DFT results

ScNbO4 [I41/a] by DFT (LDA) → calculated smallest direct gap 3.648 eV; vs expt.: ScNbO4 (monoclinic wolframite-type, P2/c): band gap 4.8 eV (powder, UV-vis diffuse reflectance)
θ-TaN [P-6m2], +1.5% biaxial strain in the (10-10) plane by optB88-vdW → density of states within about 0.2 eV of the Fermi level 0.031 states/eV per atom, energy relative to the unstrained cell 11.28 meV/atom, mean in-plane stress, positive in tension 10.95 GPa
Ca2PdAgP2 [P-6m2, No. 187], on the lattice of Ca2PdCuP2 by DFT (r2SCAN) → mean distance to the nearest neighbour 2.573 Å, mean distance from the Ag site to its 3 nearest neighbours 2.329 Å
ordered GaAs0.8Sb0.2 [R3m, No. 160] by LAK → calculated band gap 0.37 eV
MgPbS2 [P63mc] by SCAN+rVV10 → hole mass (harmonic mean over directions) 0.893 m_e
Si3Ge11 [R3m, No. 160] by DFT (PBEsol) → formation energy 0.01 eV/atom
RbKLi2Se2 [P4mm, No. 99] by hybrid DFT (HSE06) → calculated smallest direct gap 3.429 eV
AgPbSeF [P4/nmm], -1% biaxial strain in the (001) plane by r2SCAN+rVV10+SOC → volume 19.7 Å³/atom
Ti4PdInC2 [P-6m2, No. 187] by PET-OMAD-S (machine-learned potential) → shear modulus (Hill average) 70.96 GPa, Young's modulus (Hill average) 183.4 GPa, elastic constant C11 268.4 GPa, elastic constant C12 87.41 GPa, elastic constant C13 86.27 GPa, elastic constant C33 266.4 GPa
LiScSSe [P3m1, No. 156] by DFT (PBEsol) → elastic constant C13 27.18 GPa, elastic constant C33 83.06 GPa, elastic constant C44 1.72 GPa, Poisson's ratio (Hill average) 0.385
Ru2Si3 [P-3m1, No. 164] by DFT (r2SCAN) → density 6.814 g/cm³, mean distance to the nearest neighbour 2.400 Å, lattice constant a 4.016 Å, lattice constant c 4.997 Å, mean distance from the Ru site to its 11 nearest neighbours 2.581 Å; vs expt.: Ru2Si3 (orthorhombic Ru2Ge3 type, Pbcn): density 6.96 g/cm³ (X-ray density)
BaCuAgVS4 [C2, No. 5] by DFT (r2SCAN) → mean distance from Ag to its 5 nearest neighbours 2.777 Å, mean distance from Cu to its 5 nearest neighbours 2.533 Å
Ba2SnO4 [Pbam] by PET-OMat-S (machine-learned potential) (remark: without LO-TO splitting) → highest zone-center phonon frequency 549 cm-1
wolframite-type MgMoO4 [P2/c], at 6 GPa by SCAN+rVV10 → volume 10.3 Å³/atom; vs expt.: MgMoO4 (C2/m) at ambient pressure: volume 13.23 Å³/atom (293 K, diffraction)
HfSi3C4 [R3m, No. 160] by hybrid DFT (HSE06) → volume 11.6 Å³/atom
HfIn2Pt2 [C2/m, No. 12] by HSEsol → calculated band gap 0.00 eV
PdCu [P4/mmm], on the lattice of AuCu by DFT (PBEsol) → lowest optical phonon at the zone centre (negative if imaginary) 145.3 cm⁻¹
CaSn2 [P-3m1, No. 164] by optPBE-vdW → lowest optical phonon at the zone centre (negative if imaginary) 125.0 cm⁻¹
HfTiSi [Ima2, No. 46] by hybrid DFT (HSE06) (remark: doubtful: it includes the strain energy of another functional's geometry) → energy relative to the P-62m structure 84.30 meV/atom
Pb2SiGe2 [Cm], on the lattice of Sn2SiGe2 by DFT (PBEsol) → density of states within about 0.2 eV of the Fermi level 0.138 states/eV per atom
Zn2Ge2P3Bi [C2, No. 5] by PET-OMAD-S (machine-learned potential) (remark: without LO-TO splitting) → highest zone-center phonon frequency 353 cm-1
PtCu5 [P4/mmm, No. 123] by SG4 → density of states within about 0.2 eV of the Fermi level 0.359 states/eV per atom
Cs2KCdF6 [C2/m, No. 12] by hybrid DFT (HSE06) → formation energy -2.31 eV/atom
NiPt2Au9 [C2/m] by hybrid DFT (HSE06) → calculated band gap 0.00 eV
Cs2HfCl4Br2 [C2/m, No. 12] by DFT (PBEsol) → lowest optical phonon at the zone centre (negative if imaginary) 33.15 cm⁻¹, mean electronic relative permittivity 3.253, long-wavelength refractive index (mean over directions) 1.804
ZrV3C2N2 [Pmmm, No. 47] by DFT (r2SCAN) → density of states within about 0.2 eV of the Fermi level 0.579 states/eV per atom
Sn3Ge2Si [I-4m2, No. 119] by rev-vdW-DF2 → elastic constant C44 36.09 GPa, Poisson's ratio (Hill average) 0.234, Vickers hardness (empirical estimate) 4.426 GPa, longitudinal speed of sound in a polycrystal 4.136 km/s, transverse speed of sound in a polycrystal 2.437 km/s, elastic Debye temperature 259.7 K
Sc2ZrPdPt2 [C2/c] by DFT (PBEsol) → volume 18.3 Å³/atom
ordered Mg0.5Zn0.5O [P6_3mc, No. 186] by DSH → calculated band gap 4.84 eV; vs expt.: Mg0.5Zn0.5O (alloy): band gap 4.5 eV (film)
ScNi2Pb [Fm-3m, No. 225] by DFT (r2SCAN) → lowest optical phonon at the zone centre (negative if imaginary) 87.04 cm⁻¹
MoPt2-type WPt2 by PET-OMAD-S (machine-learned potential) → volume 15.0 Å³/atom
CuGa3As2Se2 [P-4m2, No. 115] by DFT (LDA) → lowest optical phonon at the zone centre (negative if imaginary) 54.87 cm⁻¹